Simulation summary

monoclinic ordered Sc<sub>3</sub>Bi<sub>2</sub>Se<sub>0.5</sub>S<sub>0.5</sub> in C2/m | HSE06 | computed bandgap: 0.00 eV
hexagonal BBr<sub>3</sub> in P6<sub>3</sub>/m, at 3 GPa | DD-PBE0 | computed minimum vertical band gap: 5.942 eV
tetragonal CaFe<sub>2</sub>Al<sub>3</sub> in P4/mmm, +3.38% shear strain between [110] and [001] | MS2 | DOS near E<sub>F</sub> (about ±0.2 eV): 0.463 states/eV per atom | spin polarization near E<sub>F</sub>: -10.60 % | maximum local spin moment: 2.152 Bohr magnetons
rhombohedral Ga<sub>3</sub>B<sub>2</sub>Sb<sub>5</sub> in R3m | optB86b-vdW (remark: doubtful: it includes the strain energy of another functional's geometry) | ΔE<sub>f</sub>: 0.23 eV per atom
cubic NbOsSb in F-43m | MACE-MPA-0 (machine-learned potential) | v<sub>L</sub> (polycrystal): 5.261 km/s | v<sub>t</sub> (polycrystal): 2.496 km/s | elastic Debye temperature θ<sub>D</sub>: 308.4 K
Cd2InBiO6 in R3 | r2SCAN | directionally averaged hole effective mass (harmonic mean): 2.108 m₀
tetragonal HfNi<sub>2</sub>Si<sub>2</sub> in I4/mmm | r2SCAN | DOS near E<sub>F</sub> (about ±0.2 eV): 0.494 states/eV per atom
tetragonal LuIr<sub>2</sub>B<sub>2</sub>N in I4/mmm | HSE06 | V/N: 12.0 A^3/atom
monoclinic RbKAuAs in P2<sub>1</sub>/m, -0.75% biaxial strain in the (010) plane | r2SCAN (remark: doubtful) | direction-averaged optical dielectric constant: 6.188 | direction-averaged n(0): 2.488
hexagonal Ta<sub>4</sub>AuSiC<sub>2</sub> in P-6m2 | mBEEF | DOS near E<sub>F</sub> (about ±0.2 eV): 0.417 states/eV per atom
monoclinic ordered Hg<sub>0.4</sub>Zn<sub>0.6</sub>S<sub>0.6</sub>Te<sub>0.4</sub> in Cm | PET-OMat-S (machine-learned potential) | ΔE<sub>f</sub>: -0.42 eV per atom
trigonal NiCuAl<sub>2</sub> in P3m1 | OFR2 | ΔE<sub>f</sub>: -0.10 eV per atom
tetragonal Pd<sub>2</sub>AgAl in P4/mmm | PET-OMat-S (machine-learned potential) | elastic stiffness constant C<sub>44</sub>: 59.19 GPa | Poisson's ratio ν<sub>H</sub> in the Hill approximation: 0.333 | v<sub>L</sub> (polycrystal): 4.521 km/s | v<sub>t</sub> (polycrystal): 2.262 km/s | elastic Debye temperature θ<sub>D</sub>: 303.1 K
cinnabar (HgS) in P3<sub>2</sub>21, -1.5% biaxial strain in the (10-10) plane | r2SCAN+D3(BJ) | V/N: 23.7 A^3/atom; vs experimental value: unstrained HgS (P3221): volume = 23.55 Å³/atom (diffraction)
trigonal SrAg<sub>2</sub>Se<sub>2</sub> in P-3m1, on the lattice of SrAg2S2 | r2SCAN | avg. NN distance r<sub>NN</sub>: 2.730 Å | mean distance d<sub>avg</sub> of the 7 nearest atoms from the Se site: 2.805 Å
cubic ZrMoCo<sub>4</sub> in F-43m | optB88-vdW | computed bandgap: 0.00 eV
monoclinic ordered Cs<sub>0.2</sub>K<sub>0.8</sub>F in C2/m | HSE06+BSE | binding energy of the first direct exciton: 1.414 eV | lowest bright exciton energy: 6.505 eV | refractive index at 589 nm including excitonic effects: 1.487
tetragonal Ni<sub>4</sub>SeO<sub>3</sub> in I-42m | r2SCAN | ΔE<sub>f</sub>: -0.64 eV per atom
tetragonal Pd<sub>5</sub>SnAs in P4/mmm | MS-PBEl | ΔE<sub>f</sub>: -0.54 eV per atom
tetragonal Fr<sub>2</sub>WOCl<sub>5</sub> in I4mm | SG4 (remark: doubtful: the average over energy may be far from the value at the Fermi level itself, and can even change the other way) | DOS near E<sub>F</sub> (about ±0.2 eV): 0.508 states/eV per atom
rhombohedral Cs<sub>3</sub>Sc<sub>2</sub>AlSb<sub>3</sub>H<sub>3</sub> in R3 | LDA | ΔE<sub>f</sub>: -0.48 eV per atom
Lu2Pt2Ga in C2/m | PBEsol | V/N: 19.3 A^3/atom
monoclinic Se<sub>2</sub>S in C2, +0.5% biaxial strain in the (010) plane | rVV10 (remark: doubtful: it relaxed to a cell whose proportions differ from the given one's by over 8%) | V/N: 25.8 A^3/atom
MgMnNi2C in P4/mmm, no. 123 | PBEsol (remark: not the ground state) | V/N: 10.9 A^3/atom
monoclinic Ga<sub>4</sub>AlP<sub>2</sub>BiSb<sub>2</sub> in Cm | PBEsol | frequency of the highest optical mode at Γ in the computed cell: 403.1 cm-1 | E<sub>mix</sub> (ref. Ga<sub>4</sub>AlP<sub>2</sub>Sb<sub>3</sub> and Ga<sub>4</sub>AlP<sub>2</sub>Bi<sub>3</sub>, both Cm): 3.658 meV atom⁻¹
rhombohedral ordered Mg<sub>0.2</sub>Zn<sub>0.8</sub>S<sub>0.6</sub>Te<sub>0.4</sub> in R3m | MACE-MPA-0 (machine-learned potential) | VRH shear modulus G: 16.18 GPa | Young's modulus E in the Hill approximation: 43.32 GPa | elastic stiffness constant C<sub>11</sub>: 66.36 GPa | elastic stiffness constant C<sub>12</sub>: 32.19 GPa | elastic stiffness constant C<sub>13</sub>: 27.78 GPa | elastic stiffness constant C<sub>33</sub>: 99.75 GPa
orthorhombic HgZn<sub>2</sub>S<sub>2</sub>Se in Imm2 | SCAN+rVV10 | ΔE<sub>f</sub>: -0.65 eV per atom
CaS3 in Aea2 | PBEsol (remark: doubtful) | direction-averaged optical dielectric constant: 6.907 | direction-averaged n(0): 2.628
PbCrF6 in R-3 | MGGAC | total magnetic moment per atom: 0.25 μB/atom
spinel CdIn2O4 in Fd-3m, +2% biaxial strain in the (110) plane, other dimensions held | r2SCAN | total (electronic + ionic) dielectric constant: 11.3
monoclinic IrSiTe in P2<sub>1</sub>/c | r2SCAN+rVV10 | computed minimum vertical band gap: 1.427 eV
trigonal In<sub>4</sub>N<sub>3</sub>As in P3m1, -2.4% uniaxial strain along [0001] | r2SCAN | total energy per atom referenced to zero strain: 4.526 meV atom⁻¹ | axial stress under uniaxial loading (tensile positive): -3.360 GPa